Simulation summary

Sr₉Ge₃N₂ in P3̄m1
functional: r2SCAN
saturation magnetization: 0.025 T
spin polarization at the Fermi level: 16 %

Ba₄RhAu₂ in C2/m
functional: r2SCAN
saturation magnetization: 0.012 T
spin polarization at the Fermi level: -5 %

Cr₂O₂ClF in Pmm2
functional: r2SCAN+U+rVV10
saturation magnetization: 0.88 T

CeAgMnF₆ in P3̄1c
functional: r2SCAN+U
saturation magnetization: 0.49 T

Rb3CeAc2S6 in C2/m
functional: r2SCAN+rVV10
saturation magnetization: 0.031 T

CaRhTeO6 in P-31c
functional: r2SCAN
saturation magnetization: 0.10 T

RbCeSn₂Br₈ in P1̄
functional: r2SCAN+U
saturation magnetization: 0.025 T

Ni₁₄ZnSn in P4/mmm
functional: r2SCAN
saturation magnetization: 0.55 T
spin polarization at the Fermi level: -70 %

Ca₂Ni₁₆In in R3m
functional: r2SCAN
saturation magnetization: 0.39 T
spin polarization at the Fermi level: -71 %

FeRh₆B₃ in Cm
functional: r2SCAN
saturation magnetization: 0.50 T
spin polarization at the Fermi level: -28 %
experiment: FeRh6B3 (alloy, P63mc): saturation moment per atom = 0.36 μB (magnetisation measurement)

GdSiBO₅ in P3₁
functional: r2SCAN
saturation magnetization: 0.95 T

Pu₂ClF₄ in R3̄m
functional: r2SCAN+U
saturation magnetization: 1.11 T
spin polarization at the Fermi level: 100 %